Ga2AlN3 (space group No. 186); HSE06; theoretical band gap: 3.59 eV; vs lab value: Ga2AlN3 (alloy, P63mc): band gap = 4.09 eV (film, photoluminescence peak)
Ba2InSbO6 (space group No. 123); PBEsol; formation energy from the elements: -2.22 eV per atom
CrNiAs (space group P-62m), -1.2% biaxial strain in the (0001) plane; LAK; theoretical band gap: 0.00 eV
Sn3GeS8 (space group P2/m), on the lattice of Sn3GeSe8; PBE+D3; electron effective mass m*: 0.24 m_e
In2GaAl3N6 (space group No. 8), (001) in-plane biaxial strain of -1.2%; PBE; cell volume per atom: 12.3 Å^3/atom
ScAlO3 (space group No. 155), R3 ordering, 43% unlike pairs; PBE; configurational energy (R3c ordering taken as zero): 37.12 meV/atom
Li3TlTe3 (space group No. 221), (111) in-plane biaxial strain of +0.5%; PBE; unit-cell parameter a: 6.032 Å; crystal density: 4.601 g/cm³; average nearest-neighbour interatomic distance: 3.016 Å; shortest Tl nearest-neighbour distance: 3.016 Å; longest center-to-vertex distance in the Tl coordination polyhedron: 3.016 Å; strain perpendicular to the (111) plane: -0.672 %
Co3PdSi4 (space group R3); PBE (remark: doubtful: it includes the strain energy of another functional's geometry); formation energy from the elements: -0.46 eV per atom
ordered In0.6Ga0.2Al0.2P (space group No. 44); SevenNet-0 (machine-learned potential); cell volume per atom: 24.0 Å^3/atom
K (space group No. 229); LDA; bulk modulus: 4 GPa; vs lab value: bulk modulus = 3.2 GPa (experimental value quoted from Kittel's table)
monoclinic HfO2, (010) in-plane biaxial strain of +0.5%; LDA (remark: doubtful); reciprocal of the direction-averaged inverse hole effective mass: 2.422 m_e
TiSi2C3 (space group No. 119), (001) in-plane biaxial strain of +1%; PBE; unit-cell parameter a: 3.196 Å; c: 13.56 Å; crystal density: 3.358 g/cm³; average nearest-neighbour interatomic distance: 1.934 Å; shortest Ti nearest-neighbour distance: 2.033 Å; longest center-to-vertex distance in the Ti coordination polyhedron: 2.033 Å
HfSnSSe3 (space group P3m1); PET-OMAD-S+D3(BJ) (machine-learned potential); elastic tensor component C44: 15.26 GPa; Hill-averaged Poisson ratio: 0.249
YScInN3 (space group No. 156); PBE; lowest ω_opt(Γ) (< 0 if imaginary): 98.05 cm-1; mean clamped-ion dielectric constant: 9.349
BaSrIrO4 (space group No. 107), (001) in-plane biaxial strain of -2.4%; PBEsol; unit-cell parameter a: 3.839 Å; c: 13.06 Å; crystal density: 8.302 g/cm³; average nearest-neighbour interatomic distance: 2.144 Å; shortest Ba nearest-neighbour distance: 2.541 Å; longest center-to-vertex distance in the Ba coordination polyhedron: 2.843 Å
ordered HgS0.5Se0.5 (space group No. 156); PBE; cell volume per atom: 28.9 Å^3/atom